Calculated properties

At the HSE level, Tl₂HfSe₃ [P2₁/m, no. 11] shows a theoretical minimum direct energy gap of 1.096 eV and a hole effective mass (harmonic mean over directions) of 0.280 m₀. According to HSE, a (112̄0) slab of In₂Ga₂STe₃ [R3m, no. 160] (4.1 Å film) has a theoretical minimum direct energy gap of 1.096 eV. According to r2SCAN+D3(BJ), a two-dimensional crystal of tellurium(VI) oxide (TeO₃) [C2/m, no. 12] (2 layers) has a theoretical minimum direct energy gap of 3.454 eV. According to LAK, Na₂LiRhH₆ [Fm3̄m, no. 225] has a theoretical minimum direct energy gap of 3.683 eV. According to SG4, a (100) slab of MgHg₄STe₄ [I4̄m2, no. 119] (4.5 Å film) has a theoretical minimum direct energy gap of 0.911 eV. At the r2SCAN+SOC level, BaAg₂SiS₂Te₂ [C2, no. 5] shows a theoretical minimum direct energy gap of 1.094 eV. According to HSE, the (001) surface of KAuS3 [C2/c] (13.8 Å film) has a theoretical minimum direct energy gap of 3.160 eV. According to HSE, a (112̄0) slab of MgPb₄S₂Se₃ [R3m, no. 160] (8.3 Å film) (remark: doubtful: the cells may differ in a second way, such as a distortion that only some of them made, so their differences needn't come from the stated change) has a theoretical minimum direct energy gap of 2.253 eV. At the HSE level, the (001) surface of CsKO [C2/m] (13.5 Å film) shows a theoretical minimum direct energy gap of 1.446 eV. At the HSE06+D3 level, a sheet of SiSbTe3 [R-3] (1 layer) shows a theoretical minimum direct energy gap of 1.870 eV. As measured, bulk SiSbTe3 (R-3) has a band gap of 0.6 eV (powder, optical absorption edge). According to GGA-PBEsol, a (110) slab of RbScO₂ [I4̄2d, no. 122] (6.3 Å film) has a theoretical minimum direct energy gap of 2.691 eV. According to HISS+SOC, Lu2ZrO5 [Cmcm] has a theoretical minimum direct energy gap of 6.668 eV and a hole effective mass (harmonic mean over directions) of 1.478 m₀. At the r²SCAN level, a (112̄0) slab of lutetium scandium oxide (LuScO₃) [P6₃/mmc, no. 194] (3.5 Å film) shows a theoretical minimum direct energy gap of 3.794 eV. At the GGA-PBEsol level, the (010) surface of Cs2PbSn2Te4 [C2/m] (6.6 Å film) shows a theoretical minimum direct energy gap of 0.950 eV. At the DFT-LDA level, a (100) slab of Ba₂HgSbBi [Cmc2₁, no. 36] (9.8 Å film) shows a theoretical minimum direct energy gap of 0.725 eV. According to r²SCAN, the (11-20) surface of ScCuSe2 [P3m1] (11.7 Å film) has a theoretical minimum direct energy gap of 1.325 eV. At the HSE level, the (110) surface of AgHS [Ama2] (4.3 Å film) shows a theoretical minimum direct energy gap of 3.907 eV. At the HSE level, a (100) slab of AgIBr₂ [C2/m, no. 12] (3.7 Å film) shows a theoretical minimum direct energy gap of 1.980 eV. At the HSE12 level, a two-dimensional crystal of Pb₂Bi₂S₅ [P3̄m1, no. 164] (1 layer) shows a theoretical minimum direct energy gap of 1.562 eV. According to HSE12s, Rb₂KOCl [Cmcm, no. 63] has a theoretical minimum direct energy gap of 2.571 eV. At the HISS level, a (112̄0) slab of InSiO₃ [P3̄1m, no. 162] (9.5 Å film) shows a theoretical minimum direct energy gap of 4.467 eV. At the HSE12s level, a (010) slab of Ca₅MgS₆ [C2/m, no. 12] (17.7 Å film) shows a theoretical minimum direct energy gap of 3.357 eV. At the GGA-PBEsol level, AlBP₂ [Pmn2₁, no. 31] shows a theoretical minimum direct energy gap of 0.507 eV. According to sX-LDA, a (112̄0) slab of FrLuS₂ [R3̄m, no. 166] (7.9 Å film) has a theoretical minimum direct energy gap of 2.590 eV. According to BEEF-vdW, a (112̄0) slab of CdHg₃Se₂Te₂ [R3m, no. 160] (11.2 Å film) has a theoretical minimum direct energy gap of 0.536 eV. According to HSE, a thin (112̄0)-oriented layer of Y₂PtAs₂ (about 8 Å thick (on the ordered crystal's own axes), with Pd for the outermost Pt) has a theoretical minimum direct energy gap of 0.461 eV. According to HSE, Ag₂GaBO₄ [I4̄, no. 82] has a theoretical minimum direct energy gap of 2.454 eV. At the HSE level, a (110) slab of MgZrN₂ [I4₁/amd, no. 141] (7.9 Å film) shows a theoretical minimum direct energy gap of 1.716 eV. At the HSE level, a (112̄0) slab of La₂CoSi [R3m, no. 160] (8.1 Å film) (remark: doubtful: the gap is so narrow that the bands may be crossed or inverted) shows a theoretical minimum direct energy gap of 0.140 eV. At the HSEsol level, a (100) slab of cesium monouranate (Cs₂UO₄) [I4/mmm, no. 139] (10.9 Å film) shows a theoretical minimum direct energy gap of 3.096 eV. According to GW (G₀W₀@r2SCAN), a two-dimensional crystal of Pd₂Se₃ [Cmcm, no. 63] (3 layers) has a theoretical minimum direct energy gap of 0.975 eV. At the r²SCAN level, a (112̄0) slab of AlNbC₂ [R3̄m, no. 166] (6.2 Å film) (remark: doubtful: the gap is so narrow that the bands may be crossed or inverted) shows a theoretical minimum direct energy gap of 0.460 eV.